First-principles data

When monoclinic GeTi3C3Sn [Pm] is calculated with GGA-PBE (remark: doubtful: it includes the strain energy of another functional's geometry), the ΔEf is 0.21 eV/atom.
We ran GGA-PBE on monoclinic Fe5CoNi4 [C2/m] and found that its net spin moment is 1.70 μB/atom.
We ran LDA on alpha-GeTe [R3m] and found that its calculated minimum direct band gap is 0.493 eV.
When rhombohedral TaMoCN [R3m] is calculated with PET-MAD-S 1.6 (machine-learned potential), the volume per atom is 10.8 A^3/atom.
When rhombohedral PFeNi2O6 [R3] is calculated with GGA-PBE (remark: doubtful), the c is 13.67 Å.
When trigonal WCoNiSi6 [P3m1] is calculated with MACE-MPA-0 (machine-learned potential), the ΔEf is -0.21 eV/atom.
When SnSi3CGe3 [Cm] (-1.5% biaxial strain in the (010) plane) is calculated with LDA, the D(E) averaged from about 0.2 eV below to about 0.2 eV above EF is 0.176 states/eV per atom.
When monoclinic ordered GaP0.125As0.875 [Cm] is calculated with GFN1-xTB (tight binding), the volume per atom is 23.8 A^3/atom.
Measurements on unstrained AgCl (Fm-3m) find a static permittivity of 11.15 (295 K). We ran GGA-PBEsol on rock-salt AgCl [Fm-3m] (on the lattice of NaCl) and found that its static dielectric constant is 21.8.
We ran r²SCAN on In2Ge2O7 [Fd-3m] (+2.4% biaxial strain in the (001) plane) and found that its ρ is 6.744 g/cm3, its mean nearest-neighbour distance is 1.967 Å, its distance from indium to the closest atom in its first coordination shell is 2.136 Å, its longest In bond length in the first coordination shell is 2.136 Å and its strain perpendicular to the (001) plane is -1.450 %.
Experiment gives CdTe (P63mc) a band gap of 1.47 eV (film, UV-Vis absorption). When wurtzite cadmium telluride [P6_3mc] is calculated with GGA-PBE, the calculated minimum direct band gap is 0.592 eV.
We ran GGA-PBE on tetragonal KTaO2S [P4/mmm] and found that its volume per atom is 16.2 A^3/atom.
When rhombohedral CoAg [R-3m] (ferromagnetically ordered) is calculated with RPBE, the volume per atom is 15.3 A^3/atom.
We ran r2SCAN+D4 on hexagonal AuGaSSe [P-6m2] (in the InGaSSe lattice) and found that its D(E) averaged from about 0.2 eV below to about 0.2 eV above EF is 0.347 states/eV per atom.
When rock-salt scandium nitride is calculated with GGA-PBE, the D(E) averaged from about 0.2 eV below to about 0.2 eV above EF is 0.025 states/eV per atom.
We ran PBEsol+U on rhombohedral cobalt metastannate [R-3] and found that its net spin moment is 0.00 μB/atom.
Experiment gives Ge (Fd-3m) a volume of 22.64 Å³/atom (298 K, diffraction). We ran LDA on germanium-I and found that its volume per atom is 22.2 A^3/atom.
When orthorhombic TiSiCSn [Pmm2] is calculated with rSCAN, the D(E) averaged from about 0.2 eV below to about 0.2 eV above EF is 0.418 states/eV per atom, the mean carrier speed at the Fermi energy is 3.777 10⁵ m/s, the spin polarisation in the vicinity of the Fermi level is -34.44 % and the largest local magnetic moment (spin contribution) is 1.052 μ_B.
When rhombohedral PbHgSSe [R3m] is calculated with SevenNet-0 (machine-learned potential), the volume per atom is 27.5 A^3/atom.
We ran PBE+D3+SOC on cubic LiMgIn2 [F-43m] and found that its D(E) averaged from about 0.2 eV below to about 0.2 eV above EF is 0.488 states/eV per atom and its mean carrier speed at the Fermi energy is 9.265 10⁵ m/s.
When Ag2TaNbO6 [R-3] is calculated with GGA-PBEsol, the effective mass of electrons is 0.44 m0.
We ran GGA-PBEsol on monoclinic ordered InAs0.75Sb0.25 [Cm] and found that its volume per atom is 29.8 A^3/atom.
We ran GGA-PBEsol on rhombohedral ordered AlP0.5As0.5 [R3m] and found that its ΔEf is -0.50 eV/atom.
We ran LAK on a free-standing 2D crystal of lead selenide and found that its CBM depth below vacuum is 2.66 eV.